Calculated properties

cubic TiV [No. 221] / DFT-r2SCAN / highest magnetic moment on any atom 2.21 μB / magnetization 0.00 T / magnitude of the spin polarization at the Fermi level 0.00 % / ferromagnetic stabilization energy relative to the lowest competing magnetic order -285 meV per magnetic atom
trigonal MnFeN2 [No. 164] / DFT-r2SCAN / highest magnetic moment on any atom 3.24 μB / magnetization 0.33 T / magnitude of the spin polarization at the Fermi level 65 % / ferromagnetic stabilization energy relative to the lowest competing magnetic order -112 meV per magnetic atom
tetragonal Fe5Co4Al [No. 123] / DFT-r2SCAN / highest magnetic moment on any atom 3.06 μB / magnetization 2.08 T / magnitude of the spin polarization at the Fermi level 13 % / ferromagnetic stabilization energy relative to the lowest competing magnetic order 75 meV per magnetic atom
hexagonal Ta3CoB5 [No. 189] / DFT-r2SCAN / highest magnetic moment on any atom 0.39 μB / magnetization 0.00 T / magnitude of the spin polarization at the Fermi level 0.00 % / ferromagnetic stabilization energy relative to the lowest competing magnetic order -8 meV per magnetic atom
hexagonal Mn2Fe3Si [No. 194] / DFT-r2SCAN (remark: the magnetic order is undecided) / highest magnetic moment on any atom 3.74 μB / magnetization 0.00 T / magnitude of the spin polarization at the Fermi level 0.00 % / ferromagnetic stabilization energy relative to the lowest competing magnetic order -14 meV per magnetic atom
cubic Sc6Ga2C [No. 225] / DFT-r2SCAN (remark: the magnetic order is undecided) / highest magnetic moment on any atom 0.09 μB / magnetization 0.07 T / magnitude of the spin polarization at the Fermi level 25 % / ferromagnetic stabilization energy relative to the lowest competing magnetic order 2 meV per magnetic atom
orthorhombic TiCrB3 [No. 63] / DFT-r2SCAN / highest magnetic moment on any atom 1.38 μB / magnetization 0.00 T / magnitude of the spin polarization at the Fermi level 0.00 % / ferromagnetic stabilization energy relative to the lowest competing magnetic order -28 meV per magnetic atom
ZnCr3O4 [Cm] / DFT-r2SCAN / highest magnetic moment on any atom 2.71 μB / magnetization 0.00 T / magnitude of the spin polarization at the Fermi level 0.00 % / ferromagnetic stabilization energy relative to the lowest competing magnetic order -150 meV per magnetic atom
hexagonal Ti8Ga4N [No. 194] / DFT-r2SCAN / highest magnetic moment on any atom 0.49 μB / magnetization 0.00 T / magnitude of the spin polarization at the Fermi level 0.00 % / ferromagnetic stabilization energy relative to the lowest competing magnetic order -9 meV per magnetic atom
tetragonal Pa2SnO2 [No. 139] / DFT-r2SCAN / highest magnetic moment on any atom 0.71 μB / magnetization 0.24 T / magnitude of the spin polarization at the Fermi level 94 % / ferromagnetic stabilization energy relative to the lowest competing magnetic order 26 meV per magnetic atom
rhombohedral TiTa4VW4 [No. 166] / DFT-r2SCAN (remark: the magnetic order is undecided) / highest magnetic moment on any atom 0.53 μB / magnetization 0.00 T / magnitude of the spin polarization at the Fermi level 0.00 % / ferromagnetic stabilization energy relative to the lowest competing magnetic order -1 meV per magnetic atom
hexagonal W2Ni3P [No. 194] / DFT-r2SCAN (remark: the magnetic order is undecided) / highest magnetic moment on any atom 0.38 μB / magnetization 0.20 T / magnitude of the spin polarization at the Fermi level 47 % / ferromagnetic stabilization energy relative to the lowest competing magnetic order 1 meV per magnetic atom
rhombohedral Ti5C2N [No. 166] / DFT-r2SCAN (remark: the magnetic order is undecided) / highest magnetic moment on any atom 0.22 μB / magnetization 0.00 T / magnitude of the spin polarization at the Fermi level 0.00 % / ferromagnetic stabilization energy relative to the lowest competing magnetic order -4 meV per magnetic atom
tetragonal LaSc26Bi13 [No. 99] / r2SCAN+rVV10 (remark: the magnetic order is undecided) / highest magnetic moment on any atom 0.56 μB / magnetization 0.09 T / magnitude of the spin polarization at the Fermi level 20 % / ferromagnetic stabilization energy relative to the lowest competing magnetic order 1 meV per magnetic atom
ScTaNi2Al2 [C2/m] / DFT-r2SCAN (remark: the magnetic order is undecided) / highest magnetic moment on any atom 0.25 μB / magnetization 0.00 T / magnitude of the spin polarization at the Fermi level 0.00 % / ferromagnetic stabilization energy relative to the lowest competing magnetic order -2 meV per magnetic atom
cubic Co2ZrAl [No. 225] / DFT-r2SCAN / highest magnetic moment on any atom 1.26 μB / magnetization 0.00 T / magnitude of the spin polarization at the Fermi level 0.00 % / ferromagnetic stabilization energy relative to the lowest competing magnetic order -52 meV per magnetic atom; vs measured: saturation moment per atom 0.1975 μB
hexagonal WRe3CoIr3 [No. 187] / DFT-r2SCAN / highest magnetic moment on any atom 1.26 μB / magnetization 0.00 T / magnitude of the spin polarization at the Fermi level 0.00 % / ferromagnetic stabilization energy relative to the lowest competing magnetic order -8 meV per magnetic atom
cubic Sc6Al2N [No. 225] / DFT-r2SCAN (remark: the magnetic order is undecided) / highest magnetic moment on any atom 0.06 μB / magnetization 0.06 T / magnitude of the spin polarization at the Fermi level 2 % / ferromagnetic stabilization energy relative to the lowest competing magnetic order 1 meV per magnetic atom
hexagonal Mo2Ni3P [No. 194] / DFT-r2SCAN (remark: the magnetic order is undecided) / highest magnetic moment on any atom 0.39 μB / magnetization 0.20 T / magnitude of the spin polarization at the Fermi level 35 % / ferromagnetic stabilization energy relative to the lowest competing magnetic order 1 meV per magnetic atom
Ca2MgMn2As2O2 [I4/mmm] / DFT-r2SCAN / highest magnetic moment on any atom 3.82 μB / magnetization 0.00 T / ferromagnetic stabilization energy relative to the lowest competing magnetic order -529 meV per magnetic atom
tetragonal Ni9Ge2Si [No. 123] / DFT-r2SCAN (remark: the magnetic order is undecided) / highest magnetic moment on any atom 0.07 μB / magnetization 0.03 T / magnitude of the spin polarization at the Fermi level 36 %
MgVO2 [I41/amd] / DFT-r2SCAN / highest magnetic moment on any atom 2.12 μB / magnetization 0.00 T / ferromagnetic stabilization energy relative to the lowest competing magnetic order -292 meV per magnetic atom
orthorhombic Sr7In3O2 [No. 65] / DFT-r2SCAN (remark: the magnetic order is undecided) / highest magnetic moment on any atom 0.10 μB / magnetization 0.01 T / magnitude of the spin polarization at the Fermi level 12 %
trigonal Zn2Cr7Se3S6 [No. 162] / r2SCAN+U / highest magnetic moment on any atom 3.64 μB / magnetization 1.04 T / magnitude of the spin polarization at the Fermi level 100 % / ferromagnetic stabilization energy relative to the lowest competing magnetic order 62 meV per magnetic atom
orthorhombic CrB / DFT-r2SCAN / highest magnetic moment on any atom 0.59 μB / magnetization 0.00 T / magnitude of the spin polarization at the Fermi level 0.00 % / ferromagnetic stabilization energy relative to the lowest competing magnetic order -8 meV per magnetic atom
orthorhombic Mn3Fe3Co2Ni4 [No. 25] / DFT-r2SCAN / highest magnetic moment on any atom 3.74 μB / magnetization 2.26 T / magnitude of the spin polarization at the Fermi level 63 % / ferromagnetic stabilization energy relative to the lowest competing magnetic order 13 meV per magnetic atom
L12 FeNi3 / DFT-r2SCAN / highest magnetic moment on any atom 3.19 μB / magnetization 1.43 T / magnitude of the spin polarization at the Fermi level 58 % / ferromagnetic stabilization energy relative to the lowest competing magnetic order 101 meV per magnetic atom; vs measured: ordered moment 3 μB (for Fe, ordered alloy, approximate value, neutron scattering), saturation magnetisation 1.265 T (300 K)
Ti3CN [P3m1] / r2SCAN+rVV10 (remark: the magnetic order is undecided) / highest magnetic moment on any atom 0.29 μB / magnetization 0.00 T / magnitude of the spin polarization at the Fermi level 0.00 % / ferromagnetic stabilization energy relative to the lowest competing magnetic order -3 meV per magnetic atom
monoclinic Ti5SnN [No. 12] / DFT-r2SCAN / highest magnetic moment on any atom 0.64 μB / magnetization 0.00 T / magnitude of the spin polarization at the Fermi level 0.00 % / ferromagnetic stabilization energy relative to the lowest competing magnetic order -13 meV per magnetic atom
hexagonal W2Co3Ge [No. 194] / DFT-r2SCAN / highest magnetic moment on any atom 1.14 μB / magnetization 0.00 T / magnitude of the spin polarization at the Fermi level 0.00 % / ferromagnetic stabilization energy relative to the lowest competing magnetic order -16 meV per magnetic atom
orthorhombic HoCoNi2Be2 [No. 65] / DFT-r2SCAN (remark: 4f moments left out) / highest magnetic moment on any atom 0.92 μB / magnetization 0.00 T / magnitude of the spin polarization at the Fermi level 0.00 % / ferromagnetic stabilization energy relative to the lowest competing magnetic order -20 meV per magnetic atom
tetragonal Ba2Mn3Sb2O2 [No. 139] / DFT-r2SCAN / highest magnetic moment on any atom 4.11 μB / magnetization 0.00 T / magnitude of the spin polarization at the Fermi level 0.00 % / ferromagnetic stabilization energy relative to the lowest competing magnetic order -238 meV per magnetic atom; vs measured: ordered moment 3.56 μB (single crystal, for Mn, 6 K, single-crystal neutron diffraction)